Crystal & Space group & Case & measured & Theory & Remark & Result \\
\hline
GeBi2S2Te2 & Imm2 & at 4 GPa & - & PBEsol & - & volume 26.6 Å³ per atom \\
Au2In2S3Te & C2 & - & - & HSE06 & - & calculated smallest direct gap 1.769 eV; hole mass (harmonic mean over directions) 0.724 m_e \\
ScPt2Hg & P4/mmm & - & - & RPA@r²SCAN & - & energy of formation -0.73 eV per atom \\
Sc2Si4O11 & No. 2 & external pressure of 3 GPa & - & rev-vdW-DF2 & - & volume 13.8 Å³ per atom \\
Y2Hf2Rh3 & No. 166 & - & - & PBEsol & - & energy of formation -0.75 eV per atom \\
TiNi4S4 & No. 121 & - & - & r2SCAN & - & elastic constant C33 157.1 GPa; elastic constant C44 41.95 GPa; Poisson's ratio (Hill average) 0.351; longitudinal speed of sound in a polycrystal 5.831 km/s; transverse speed of sound in a polycrystal 2.791 km/s; elastic Debye temperature 374.8 K \\
Cd2AsN3 & No. 36 & - & - & PBEsol & - & volume 13.9 Å³ per atom \\
YCo2Sb2 & No. 139 & - & - & r2SCAN & - & longitudinal speed of sound in a polycrystal 4.590 km/s; transverse speed of sound in a polycrystal 2.321 km/s; elastic Debye temperature 288.9 K \\
W4Ru2CoCu & No. 38 & uniaxial [001] strain of -2% & - & r2SCAN & doubtful & energy relative to the unstrained cell 5.952 meV/atom \\
Hf4InC2As & No. 187 & - & - & r2SCAN & - & density 11.55 g/cm³; mean distance to the nearest neighbour 2.449 Å; lattice constant a 3.364 Å; lattice constant c 13.60 Å; mean distance from the As site to its 12 nearest neighbours 3.043 Å \\
Ti3Zr3VBi2 & No. 189 & - & - & r2SCAN & - & energy of formation -0.28 eV per atom \\
FeIr2 & No. 69 & - & - & r2SCAN & - & density of states within about 0.4 eV of the Fermi level 0.856 states/eV per atom; largest spin moment on one atom 3.010 μB \\
Sc3Ni4Zn2 & C2/m & on the lattice of Sc3Pd4Zn2 & - & LDA & - & density of states within about 0.2 eV of the Fermi level 0.674 states/eV per atom \\
C6H4Br2S & No. 14 & external pressure of 1.5 GPa & C6H4Br2S (P21/c) at ambient pressure: volume 14.62 Å³/atom (173 K, diffraction) & PET-MAD-S 1.6+D3(BJ) (machine-learned potential) & - & volume 12.8 Å³ per atom \\
Pd5Cu & No. 187 & - & - & optB88-vdW & - & calculated band gap 0.00 eV \\
NbMo2Pt2Ga6 & Cm & - & - & PBEsol & - & density of states within about 0.4 eV of the Fermi level 0.497 states/eV per atom \\
Zr5N4 & I4/m & - & - & MACE-MPA-0 (machine-learned potential) & - & bulk modulus 197 GPa \\
GeTe5 & No. 63 & - & - & HSE06 & - & calculated band gap 0.00 eV \\
Sc2Bi2Sb2Se9 & No. 8 & - & - & PET-OMAD-S+D3(BJ) (machine-learned potential) & - & bulk modulus 42 GPa \\
Ta3Ru3GeSi2 & No. 189 & - & - & r2SCAN & - & density of states within about 0.2 eV of the Fermi level 0.580 states/eV per atom \\
In3Al2P3As2 & No. 8 & - & - & AM05 & - & mean electron mass 0.08 electron masses \\
double perovskite Sr2AlTaO6 & - & uniaxial [110] strain of -2% & - & SevenNet-l3i5 (machine-learned potential) & - & volume 12.0 Å³ per atom \\
NaIn3P2Te2 & P-4m2 & - & - & SevenNet-l3i5 (machine-learned potential) & doubtful: the cell is unstable against strain in DFT & bulk modulus 33 GPa \\
Sr2Nb2O7 & No. 12 & - & - & PBEsol & - & elastic Debye temperature 309.7 K \\